Computed values

Crystal; Space group; Case; measured; Theory; Result
rock salt CTi; -; -; a = 4.326 Å (polycrystal, neutron irradiated, 10^20 n/cm2, X-ray diffraction), density 4.9 g/cm³ (fibre); r2SCAN meta-GGA; "lattice constant a 4.328 Å; density 4.907 g/cm³; mean distance to the nearest neighbour 2.164 Å"
orthorhombic AcLuS₃; Cmcm; -; -; HSE06 hybrid DFT; "lattice constant a 4.003 Å; lattice constant b 12.80 Å; lattice constant c 9.670 Å; density 6.676 g/cm³; mean distance to the nearest neighbour 2.724 Å; mean distance from S to its 2 nearest neighbours 2.691 Å"
CdHg5S4Te2; P3m1; +2% uniaxial strain along [11-20]; -; r2SCAN meta-GGA; "lattice constant a 4.325 Å; lattice constant c 21.19 Å; density 7.142 g/cm³; mean distance to the nearest neighbour 2.626 Å; shortest distance from Hg to its first shell of neighbours 2.550 Å; longest distance from Hg to its first shell of neighbours 2.855 Å"
trigonal C₃Hf₂Nb; P-3m1; uniaxially strained by +1.6% along [0001]; -; r2SCAN meta-GGA; "lattice constant a 3.230 Å; lattice constant c 8.071 Å; density 11.07 g/cm³; mean distance to the nearest neighbour 2.290 Å; shortest distance from Nb to its first shell of neighbours 2.271 Å; longest distance from Nb to its first shell of neighbours 2.271 Å"
Na2TaBiO6; R3; -1.6% biaxial strain in the (0001) plane; -; r2SCAN meta-GGA; "lattice constant a 5.482 Å; lattice constant c 14.03 Å; density 7.255 g/cm³; mean distance to the nearest neighbour 2.043 Å; shortest distance from Bi to its first shell of neighbours 2.058 Å; longest distance from Bi to its first shell of neighbours 2.104 Å"
trigonal BaIrO₆Pd; P312; -; -; r2SCAN meta-GGA; "lattice constant a 5.228 Å; lattice constant c 5.764 Å; density 6.473 g/cm³; mean distance to the nearest neighbour 2.021 Å; shortest distance from Pd to its first shell of neighbours 1.998 Å; longest distance from Pd to its first shell of neighbours 1.998 Å"
half-Heusler AsLiZn; F-43m; at 4.5 GPa; "AsLiZn (fluorite, F-43m) at ambient pressure: a = 5.924 Å; AsLiZn (zincblende, F-43m) at ambient pressure: density 4.58 g/cm³"; r2SCAN meta-GGA; "lattice constant a 5.779 Å; density 5.067 g/cm³; mean distance to the nearest neighbour 2.502 Å; shortest distance from Li to its first shell of neighbours 2.502 Å; longest distance from Li to its first shell of neighbours 2.502 Å; change in volume -6.294 %"
eta-AuSn₄; Ccce; uniaxially strained by +1.6% along [100]; "AuSn4 (Ccce): a = 6.516 Å (298 K, Bond X-ray diffractometry, on the paper's own axes); unstrained AuSn4 (Aea2): density 8.931 g/cm³ (297.8 K, specific gravity of alloy at this composition)"; r2SCAN meta-GGA; "lattice constant a 6.594 Å; lattice constant b 11.91 Å; lattice constant c 6.523 Å; density 8.714 g/cm³; mean distance to the nearest neighbour 2.898 Å; shortest distance from Sn to its first shell of neighbours 2.898 Å"
beta-N₄Si₃; -; +0.5% (0001) biaxial strain; "unstrained N4Si3 (β (hP14), P63/m): a = 7.608, c = 2.911 Å; unstrained N4Si3 (β, P63/m): density 3200 kg/m³"; r2SCAN meta-GGA; "lattice constant a 7.644 Å; lattice constant c 2.900 Å; density 3.175 g/cm³; mean distance to the nearest neighbour 1.737 Å; shortest distance from N to its first shell of neighbours 1.736 Å; longest distance from N to its first shell of neighbours 1.741 Å"
rock salt ScSe; -; -; a = 5.398 Å (NaCl type, 298 K); r2SCAN meta-GGA; "lattice constant a 5.460 Å; density 5.057 g/cm³; mean distance to the nearest neighbour 2.730 Å; shortest distance from Sc to its first shell of neighbours 2.730 Å; longest distance from Sc to its first shell of neighbours 2.730 Å"
trigonal I₆IrLiRb₂; P-3m1; at 4 GPa; -; HSE06 hybrid DFT; "lattice constant a 7.568 Å; lattice constant c 6.412 Å; density 5.909 g/cm³; mean distance to the nearest neighbour 2.884 Å; shortest distance from Rb to its first shell of neighbours 3.739 Å; longest distance from Rb to its first shell of neighbours 3.784 Å"
CuCdGaS3; Cm; -; -; r2SCAN meta-GGA; "lattice constant a 12.86 Å; lattice constant b 3.848 Å; lattice constant c 5.546 Å; density 4.579 g/cm³; mean distance to the nearest neighbour 2.314 Å; β of the conventional cell 115.4 °"
tetragonal As₂CuIn₃Se₂; P-4m2; -; -; r2SCAN meta-GGA; "lattice constant a 4.246 Å; lattice constant c 11.78 Å; density 5.595 g/cm³; mean distance to the nearest neighbour 2.559 Å"
L12 TiIr3; Pm-3m; -; a = 3.858 Å (diffraction); GGA-PBEsol; "lattice constant a 3.834 Å; density 18.39 g/cm³; mean distance to the nearest neighbour 2.711 Å; mean distance from Ir to its 12 nearest neighbours 2.711 Å"
tetragonal Ir₅Ni; P4/mmm; -; -; r2SCAN meta-GGA; "lattice constant a 2.709 Å; lattice constant c 11.12 Å; density 20.74 g/cm³; mean distance to the nearest neighbour 2.641 Å; mean distance from Ni to its 12 nearest neighbours 2.623 Å"
monoclinic AuI₂In; C2/m; uniaxially strained by +0.5% along [100]; -; r2SCAN meta-GGA; "lattice constant a 10.70 Å; lattice constant b 6.164 Å; lattice constant c 5.872 Å; density 5.831 g/cm³; mean distance to the nearest neighbour 2.683 Å; shortest distance from Au to its first shell of neighbours 2.599 Å"
tetragonal AlBO₄Zn; I-4; +0.8% (001) biaxial strain; -; r2SCAN meta-GGA; "lattice constant a 4.534 Å; lattice constant c 6.920 Å; density 3.903 g/cm³; mean distance to the nearest neighbour 1.591 Å; shortest distance from Al to its first shell of neighbours 1.771 Å; longest distance from Al to its first shell of neighbours 1.771 Å"
trigonal In₂SSnTe₂; P3m1; -; -; GGA-PBEsol; "lattice constant a 4.283 Å; lattice constant c 10.32 Å; density 6.438 g/cm³; mean distance to the nearest neighbour 2.949 Å"
MgNi2Sb; Immm; -; -; r2SCAN meta-GGA; "lattice constant a 4.318 Å; lattice constant b 4.327 Å; lattice constant c 6.105 Å; density 7.670 g/cm³; mean distance to the nearest neighbour 2.644 Å; mean distance from Ni to its 8 nearest neighbours 2.646 Å"
SrNiGeN; P4/nmm; -; -; r2SCAN meta-GGA; "lattice constant a 3.787 Å; lattice constant c 9.079 Å; density 5.943 g/cm³; mean distance to the nearest neighbour 2.143 Å"
cubic ordered Mg₀.₇₅Cd₀.₂₅Te; P-43m; uniaxially strained by -1% along [111]; -; r2SCAN meta-GGA; "lattice constant a 6.475 Å; density 4.256 g/cm³; mean distance to the nearest neighbour 2.793 Å; shortest distance from Mg to its first shell of neighbours 2.786 Å; longest distance from Mg to its first shell of neighbours 2.794 Å; mean transverse strain 0.286 %"
V3P; Pm-3n; -; -; r2SCAN meta-GGA; "lattice constant a 4.600 Å; density 6.273 g/cm³; mean distance to the nearest neighbour 2.368 Å"
orthorhombic Al₅Nb₃; Pmmm; -; -; r2SCAN meta-GGA; "lattice constant a 3.868 Å; lattice constant b 4.037 Å; lattice constant c 8.324 Å; density 5.285 g/cm³; mean distance to the nearest neighbour 2.759 Å"
Ca2MgPd2; Immm; -; -; r2SCAN meta-GGA; "lattice constant a 4.310 Å; lattice constant b 5.904 Å; lattice constant c 8.896 Å; density 4.655 g/cm³; mean distance to the nearest neighbour 2.837 Å; shortest distance from Ca to its first shell of neighbours 3.098 Å"
tetragonal Cu₂MnPt; I4/mmm; uniaxially strained by +1.5% along [110]; -; r2SCAN meta-GGA; "lattice constant a 3.768 Å; lattice constant c 7.495 Å; density 11.77 g/cm³; mean distance to the nearest neighbour 2.645 Å; shortest distance from Cu to its first shell of neighbours 2.645 Å; longest distance from Cu to its first shell of neighbours 2.684 Å"
AlB2-type VB2; P6/mmm; -; a = 2.98, c = 3.05 Å (diffraction), density 5.05 g/cm³; r2SCAN meta-GGA; "lattice constant a 2.985 Å; lattice constant c 3.013 Å; density 5.181 g/cm³; mean distance to the nearest neighbour 1.912 Å; mean distance from V to its 12 nearest neighbours 2.289 Å"
tetragonal ordered Ta₀.₅Nb₁.₅Se; P4mm; -1.5% (001) biaxial strain; -; r2SCAN+D3(BJ); "lattice constant a 3.328 Å; lattice constant c 9.949 Å; density 9.307 g/cm³; mean distance to the nearest neighbour 2.695 Å; shortest distance from Se to its first shell of neighbours 2.633 Å; longest distance from Se to its first shell of neighbours 2.863 Å"
orthorhombic N₃NbTa₂; Ima2; -; -; r2SCAN meta-GGA; "lattice constant a 5.822 Å; lattice constant b 9.024 Å; lattice constant c 5.212 Å; density 12.05 g/cm³; mean distance to the nearest neighbour 2.079 Å"
Sr3Ag2Mg2P4; P-3m1; -; -; r2SCAN meta-GGA; "lattice constant a 4.364 Å; lattice constant c 15.57 Å; density 4.208 g/cm³; mean distance to the nearest neighbour 2.743 Å"
HfZrN2; P63/mmc; -; -; r2SCAN meta-GGA; "lattice constant a 3.192 Å; lattice constant c 10.77 Å; density 10.40 g/cm³; mean distance to the nearest neighbour 2.253 Å; shortest distance from Zr to another atom 2.347 Å"
orthorhombic S₃Ti; Cmcm; +0.75% (010) biaxial strain; unstrained S3Ti (P21/m): density 3.25 g/cm³ (x-ray); r2SCAN+D3(BJ); "lattice constant a 5.011 Å; lattice constant b 17.62 Å; lattice constant c 3.425 Å; density 3.163 g/cm³; mean distance to the nearest neighbour 2.245 Å; shortest distance from S to its first shell of neighbours 2.034 Å"
Al2PSb; P-4m2; -2% biaxial strain in the (110) plane; -; r2SCAN meta-GGA; "lattice constant a 4.109 Å; lattice constant c 5.721 Å; density 3.555 g/cm³; mean distance to the nearest neighbour 2.460 Å; shortest distance from P to its first shell of neighbours 2.413 Å; longest distance from P to its first shell of neighbours 2.413 Å"